Simulation summary

In2ZrSe3 (P2_1/m, no. 11)
functional: r2SCAN meta-GGA
density: 5.42 g/cm³
energy above competing phases: 39 meV/atom
cohesive energy: 3.99 eV/atom

YZrPd6 (P4/mmm)
functional: r2SCAN meta-GGA
volume: 16.5 Å³/atom

heazlewoodite (Ni3S2), (01-12) face, no spin
functional: r2SCAN meta-GGA
surface energy: 1.00 J/m2

BaZr4S8 (R-3m, no. 166)
functional: r2SCAN meta-GGA
shear modulus: 26 GPa
Young's modulus: 64 GPa

Mg2ZnS3 (Cmc2_1, no. 36)
functional: r2SCAN meta-GGA
electronic permittivity by r2SCAN: 4.23

TaSb3O8 (P-1, no. 2)
functional: HSE06 hybrid DFT
calculated least direct gap: 3.88 eV

DyZn5 (P6/mmm)
functional: r2SCAN meta-GGA
phonon-limited resistivity at 300 K along the best direction in r2SCAN, with any correction for spin-orbit coupling: 13.10 μΩ cm

spinel ZnIn2O4
functional: HSE06 hybrid DFT
calculated least direct gap: 2.99 eV
calculated band gap with spin-orbit coupling: 2.97 eV
density: 6.71 g/cm³
energy above competing phases: 29 meV/atom

LaRh2P2 (P4/nmm, no. 129)
functional: r2SCAN meta-GGA
density: 7.97 g/cm³
energy above competing phases: 2 meV/atom
cohesive energy: 5.55 eV/atom
states at Fermi level: 0.50 per eV per atom

ZrRhCu (Cmcm, no. 63)
functional: r2SCAN meta-GGA
magnetic moment: 0.00 μB/atom

Gd3CuO6 (P-1), temperature: 300
functional: HSE06 hybrid DFT
remark: without scattering by spins
lattice thermal conductivity in its best direction at 300 K by the Boltzmann equation in HSE06: 4.08 W/(m K)
mean lattice thermal conductivity with one isotope of each element at 300 K by the Boltzmann equation in HSE06: 3.70 W/(m K)
lattice thermal conductivity along a at 300 K by the Boltzmann equation in HSE06: 4.03 W/(m K)
lattice thermal conductivity along b at 300 K by the Boltzmann equation in HSE06: 3.87 W/(m K)
lattice thermal conductivity along c at 300 K by the Boltzmann equation in HSE06: 3.10 W/(m K)

tetradymite-type Bi2Te2Se (R-3m, no. 166), temperature: 300, bands: hse06, carriers: holes, doping: 19
functional: AMSET without the carriers' screening of phonons (r2SCAN's bands fitted to HSE06's, with spin-orbit coupling)
share of polar phonons in the pure crystal's scattering of holes at 300 K: 87 %
rate at which polar phonons scatter holes in the pure crystal at 300 K: 66.8 per ps
conductivity with 10¹⁹ holes per cm³ at 300 K by AMSET: 100 S/cm
Seebeck coefficient with 10¹⁹ holes per cm³ at 300 K by AMSET: 310 μV/K

Ta4CN (P-3m1, no. 164)
functional: r2SCAN meta-GGA
bulk modulus: 281 GPa

RuIr2Te6 (C2/m, no. 12)
functional: r2SCAN meta-GGA
formation energy: -0.35 eV/atom

KSi3As3 (Pbam)
functional: r2SCAN meta-GGA
lattice thermal conductivity in its best direction at 300 K by the Boltzmann equation in r2SCAN: 6.01 W/(m K)
share of the lattice thermal conductivity in r2SCAN at 300 K that is left in grains of 50 nm: 67.8 %

BaCuN (C2/c)
functional: r2SCAN meta-GGA
calculated band gap: 0.00 eV

ZnInGeAs3 (I-42d, no. 122)
functional: r2SCAN with the gap of HSE06, with independent particles
film's extinction coefficient k at 365 nm: 1.36
film's refractive index n at 365 nm: 3.65

Li2PtIn (F-43m, no. 216)
functional: DFT (PBEsol)
density: 8.63 g/cm³
energy above competing phases: -43 meV/atom
states at Fermi level: 0.35 per eV per atom

La3SiSb (Pnma)
functional: r2SCAN+rVV10
remark: the magnetic order is undecided
magnetic moment: 0.20 μB/atom

wurtzite-stannite Cu2HgGeS4 (Pmn2_1, no. 31)
functional: r2SCAN meta-GGA
electronic permittivity by r2SCAN: 9.74

CaCd2As2 (P-3m1, no. 164)
functional: r2SCAN meta-GGA
magnetic moment: 0.00 μB/atom

MnFe5 (101) (Amm2, no. 38)
functional: r2SCAN meta-GGA
surface energy: 2.35 J/m2

Hf2S (P6_3/mmc, no. 194)
functional: r2SCAN meta-GGA
spin polarisation of the current, negative for the minority spin: 0.00 %
lowest plasma frequency of any direction: 2.98 eV
highest plasma frequency of any direction: 3.02 eV
resistivity times mean free path: 24.7 10⁻¹⁶ Ω m²
resistivity times mean free path, along the best axis: 23.9 10⁻¹⁶ Ω m²
resistivity times mean free path, along the worst axis: 26.4 10⁻¹⁶ Ω m²

wurtzite GaAs (P63mc)
functional: r2SCAN+rVV10
density: 5.34 g/cm³
energy above competing phases: 12 meV/atom
cohesive energy: 3.48 eV/atom
experiment: GaAs (F-43m): density 5.3169 g/cm³ (single crystal, 298 K), cohesive energy 3.34 eV per atom (with the zero-point energy taken out)